Calculated properties

- Ruddlesden-Popper SnBa₂O₄: HSE06 volume 16.4 Å³ per atom; vs experiment: volume 16.17 Å³/atom (diffraction)
- Sr₁₀N₄SeS₃ (#1), ε_biax = -3% in the (010) plane: r2SCAN volume 24.4 Å³ per atom
- MnMgTeO₆ (#149), under an applied pressure of 8 GPa: r2SCAN (remark: not the ground state) volume 10.2 Å³ per atom
- C6H6In2F2O4 (P-1), at 1 GPa: rVV10 volume 10.5 Å³ per atom
- Al₄Mg₄CaSrN₈ (#1): r2SCAN volume 12.1 Å³ per atom
- AuCsO (#63): HSE06 volume 32.0 Å³ per atom; vs experiment: AuCsO (I4/mmm): volume 26.54 Å³/atom (diffraction)
- Sc₂H₂FBr₃ (#156): rev-vdW-DF2 volume 16.9 Å³ per atom
- NpSi2 (C2/c), +4.5% biaxial strain in the (001) plane: MACE-MPA-0 (machine-learned potential) volume 19.3 Å³ per atom
- MoW₃O₁₂ (#107), under an applied pressure of 6 GPa: HSE06 volume 13.4 Å³ per atom
- Zr₃HfSTe₇ (#156), under an applied pressure of 1.5 GPa: r²SCAN+D3(BJ) volume 28.3 Å³ per atom
- Hf₄Se (#221): PBEsol volume 23.1 Å³ per atom
- Al₃Cu₃Co₂ (#47): PBEsol volume 11.9 Å³ per atom
- RhV₇ (#229): HSE06 volume 13.0 Å³ per atom
- B₂PAs (#160), ε_biax = +1.2% in the (101̄0) plane: r²SCAN-L volume 13.0 Å³ per atom
- OsMn₄Ge (#65): PBEsol (remark: doubtful) volume 11.9 Å³ per atom
- Ge2Si (I4/mmm): r²SCAN-L volume 19.8 Å³ per atom